Calculated properties

r²SCAN predicts that DyFeSi₃ in I4mm, #107 has an average volume per atom of 15.6 Å³ per atom.
r²SCAN gives AlNbO3 in Pmn21 an average volume per atom of 10.9 Å³ per atom.
r²SCAN predicts that Pd3Au2Cd in C2/m has an average volume per atom of 16.4 Å³ per atom.
r²SCAN gives SrAl₃ in Cmcm, #63 an average volume per atom of 24.1 Å³ per atom.
vdW-DF3-opt2 gives monoclinic ZrMo₂O₈ in C2/c, #15 an average volume per atom of 12.6 Å³ per atom. Measurements on ZrMo2O8 (C2/c) find a volume of 13.00 Å³/atom (diffraction).
HSEsol predicts that Be₂VN₃ in Cmc2₁, #36 has an average volume per atom of 8.4 Å³ per atom.
r²SCAN predicts that KPb₂F₅ in P2₁/c, #14 has an average volume per atom of 17.1 Å³ per atom.
r²SCAN gives Sc₂Mg₃Ga₂B₈ in P6̄m2, #187 an average volume per atom of 11.7 Å³ per atom.
r2SCAN+rVV10 predicts that SbAsSe₃ in P2₁/c, #14 has an average volume per atom of 27.5 Å³ per atom.
r2SCAN+rVV10 predicts that BiGeTe₂ in R3̄m, #166 has an average volume per atom of 29.1 Å³ per atom.
r²SCAN gives Ru₄AlSi₃ in Im3̄m, #229 an average volume per atom of 12.4 Å³ per atom.
r2SCANh gives Te2Se in P2/c an average volume per atom of 36.5 Å³ per atom.
r2SCAN+U+rVV10 gives CuNi₂O₃ in C2/m, #12 an average volume per atom of 9.3 Å³ per atom.
r²SCAN gives ScZr₃Ru₄ in Im3̄m, #229 an average volume per atom of 17.1 Å³ per atom.
r²SCAN gives MgSi in P2₁/m, #11 an average volume per atom of 18.9 Å³ per atom.
PBEsol gives Na₇Au₉S₈ in C2, #5 an average volume per atom of 22.4 Å³ per atom.
r²SCAN predicts that LaSeS in P4bm has an average volume per atom of 24.6 Å³ per atom.
r2SCANh predicts that NbNOF₆ in P1̄, #2 has an average volume per atom of 13.9 Å³ per atom.
optB86b-vdW gives CuAl5 in Cmcm an average volume per atom of 15.5 Å³ per atom.
r2SCAN+rVV10 predicts that AgCdGa₆Te₁₀ in C2, #5 has an average volume per atom of 30.6 Å³ per atom.
r2SCAN+rVV10 predicts that Li₅Ir₄F in P6₃/mmc, #194 has an average volume per atom of 12.0 Å³ per atom.
r²SCAN predicts that LaIr₃SiB in P6̄m2, #187 has an average volume per atom of 15.5 Å³ per atom.
r2SCAN+D4 predicts that GaSiAsSe in R3m, #160 has an average volume per atom of 23.8 Å³ per atom.
r²SCAN predicts that YSiHBrF₃ in Pm, #6 has an average volume per atom of 17.6 Å³ per atom.